DFT results

When a $\mathrm{B_{C}}$ center (site 2 of 3) in SiGe$_{5}$C$_{6}$ in P31m, trigonal (1 out of 18) is calculated with DFT (PBEsol), the theoretical widest gap near the Fermi level is 2.059 eV and the theoretical gap between filled and empty levels is 0.000 eV. When a $\mathrm{V_{S}}$[0] center (site 2 of 3) in K$_{3}$Na$_{3}$B$_{2}$S$_{6}$ in P-1, triclinic (calculated in a cell of 28 atoms) is calculated with DFT (PBEsol), the theoretical widest gap near the Fermi level is 1.261 eV and the theoretical gap between filled and empty levels is 0.880 eV. We ran HSEsol on a $\mathrm{Na_{Li}}$ center in wurtzite LiBr (1 out of 18) and found that its theoretical widest gap near the Fermi level is 5.933 eV and its theoretical gap between filled and empty levels is 5.933 eV. Experimentally, undoped LiBr (NaCl structure, Fm-3m) has a band gap of 7.95 eV. We ran DFT (PBEsol) on a $\mathrm{V_{Zn}}$[0] center (site 2 of 3) in ordered Mg$_{0.5}$Zn$_{0.5}$O in P3m1, trigonal (calculated in a cell of 36 atoms) (remark: doubtful: the moment doesn't fit the electron count, so bands are partly filled on this k-mesh) and found that its theoretical widest gap near the Fermi level is 1.562 eV and its theoretical gap between filled and empty levels is 0.000 eV. Experiment gives Mg0.5Zn0.5O (alloy, P63mc) a band gap of 4.5 eV (film). When a neutral Te vacancy in ZnHgSTe in P3m1 (36-atom cell) is calculated with DFT (PBE), the theoretical widest gap near the Fermi level is 0.302 eV and the theoretical gap between filled and empty levels is 0.302 eV. We ran HSE06+D3(BJ) on ordered GaTe$_{0.5}$Se$_{0.5}$ in P-6m2, hexagonal and found that its theoretical widest gap near the Fermi level is 0.800 eV and its theoretical gap between filled and empty levels is 0.800 eV. As measured, GaTe0.5Se0.5 (alloy, monoclinic, C2/m) has a band gap of 1.8 eV (nanostructure, photoluminescence). We ran DFT (PBE) on a $\mathrm{V_{N}}$[0] center (next to 3 Ge and 1 Mg) in MgGeN$_{2}$ in R3m, rhombohedral (calculated in a cell of 28 atoms) and found that its theoretical widest gap near the Fermi level is 0.739 eV and its theoretical gap between filled and empty levels is 0.000 eV. Experimentally, MgGeN2 (Pna21) has a band gap of 4.28 eV (film, optical transmittance). When PbCdSSe in R3m, rhombohedral is calculated with DFT (PBEsol), the theoretical widest gap near the Fermi level is 0.462 eV and the theoretical gap between filled and empty levels is 0.462 eV. We ran HSE06 hybrid DFT on a $\mathrm{V_{Bi}}$[0] center (site 1 of 3) in a sheet of Bi$_{3}$SbTe$_{6}$ (calculated in a cell of 20 atoms) (remark: doubtful: the run may have ended in a false, metastable or unconverged electronic or spin state) and found that its theoretical widest gap near the Fermi level is 0.360 eV, its theoretical gap between filled and empty levels is 0.000 eV, its net spin moment of the cell is 0.000 μB and its largest spin moment on one atom is 0.000 μB. We ran DFT-LDA on a $\mathrm{Sn_{Sc}}$ center in ScSbO$_{4}$ in Cmmm, orthorhombic (1 out of 4) and found that its theoretical widest gap near the Fermi level is 0.908 eV and its theoretical gap between filled and empty levels is 0.000 eV. We ran DFT (PBEsol) on a $\mathrm{V_{Li}}$[0] center in KLiAgI$_{3}$ in Pmm2, orthorhombic (calculated in a cell of 24 atoms) (remark: doubtful: the moment doesn't fit the electron count, so bands are partly filled on this k-mesh) and found that its theoretical widest gap near the Fermi level is 2.520 eV and its theoretical gap between filled and empty levels is 0.000 eV. We ran DFT (PBE) on a $\mathrm{Sb_{As}}$[0] center in ordered AlAs$_{0.5}$Sb$_{0.5}$ in R3m, rhombohedral (calculated in a cell of 28 atoms) and found that its theoretical widest gap near the Fermi level is 0.552 eV and its theoretical gap between filled and empty levels is 0.552 eV. We ran WC on a $\mathrm{V_{P}}$[0] center (site 2 of 4) in GaAl$_{2}$P$_{2}$As in P1, triclinic (calculated in a cell of 24 atoms) (remark: doubtful) and found that its theoretical widest gap near the Fermi level is 0.369 eV. We ran r2SCAN meta-GGA on a $\mathrm{Cl_{O}}$ center (next to 1 Ti) in tetragonal PbTiO$_{3}$ in P4mm, tetragonal (dopant: Cl, 16.7%) and found that its theoretical widest gap near the Fermi level is 2.254 eV and its theoretical gap between filled and empty levels is 0.000 eV. We ran DFT (PBE) on Zn$_{6}$SSe$_{3}$Te$_{2}$ in P3m1, trigonal and found that its theoretical widest gap near the Fermi level is 0.331 eV and its theoretical gap between filled and empty levels is 0.331 eV. When a $\mathrm{H_{i}}$[0] center in monoclinic NaOH in P2$_{1}$/m, monoclinic (calculated in a cell of 24 atoms) is calculated with DFT-LDA, the theoretical widest gap near the Fermi level is 2.332 eV and the theoretical gap between filled and empty levels is 0.000 eV. We ran MS2 on a $\mathrm{V_{O}}$[0] center (site 5 of 5) in Pb$_{2}$TiSnO$_{6}$ in Amm2, orthorhombic (calculated in a cell of 30 atoms) and found that its theoretical widest gap near the Fermi level is 2.049 eV and its theoretical gap between filled and empty levels is 2.049 eV. We ran DFT (PBE) on a $\mathrm{Ga_{Al}}$[0] center (site 3 of 4) in GaAl$_{2}$N$_{3}$ in P3m1, trigonal (calculated in a cell of 48 atoms) and found that its theoretical widest gap near the Fermi level is 2.762 eV and its theoretical gap between filled and empty levels is 2.762 eV. Experimentally, GaAl2N3 (alloy, P63mc) has a band gap of 4.87 eV (film, optical transmittance and reflectance). We ran mBJ on a $\mathrm{V_{Al}}$[0] center (next to 2 As and 2 Sb) in GaAl$_{4}$As$_{3}$Sb$_{2}$ in Cm, monoclinic (calculated in a cell of 30 atoms) and found that its theoretical widest gap near the Fermi level is 0.707 eV and its theoretical gap between filled and empty levels is 0.000 eV. When a $\mathrm{V_{O}}$[0] center (site 1 of 2) in MgC$_{4}$H$_{4}$O$_{4}$ in C2, monoclinic (calculated in a cell of 26 atoms) is calculated with HSE06 hybrid DFT, the theoretical widest gap near the Fermi level is 4.115 eV and the theoretical gap between filled and empty levels is 4.115 eV. We ran PBE0 on Ni$_{3}$Zn$_{2}$O$_{8}$ in P6$_{3}$mc, hexagonal and found that its theoretical widest gap near the Fermi level is 2.535 eV and its theoretical gap between filled and empty levels is 2.535 eV. We ran HSE03 on a $\mathrm{Bi_{Ti}}$ center in Sr$_{3}$HfTi$_{2}$O$_{9}$ in P-3m1, trigonal (1 out of 4) and found that its theoretical widest gap near the Fermi level is 1.533 eV, its theoretical gap between filled and empty levels is 0.671 eV, its net spin moment of the cell is 0.990 μB and its largest spin moment on one atom is 0.248 μB. We ran B3LYP on a $\mathrm{B_{C}}$ center (site 2 of 2) in GeC$_{3}$O$_{8}$ in C2, monoclinic (1 out of 6) and found that its theoretical widest gap near the Fermi level is 5.249 eV, its theoretical gap between filled and empty levels is 0.966 eV, its net spin moment of the cell is 1 μB and its largest spin moment on one atom is 0.187 μB. When orthorhombic LaTaO$_{4}$ is calculated with PBE0@PBE, the theoretical widest gap near the Fermi level is 6.012 eV and the theoretical gap between filled and empty levels is 6.012 eV.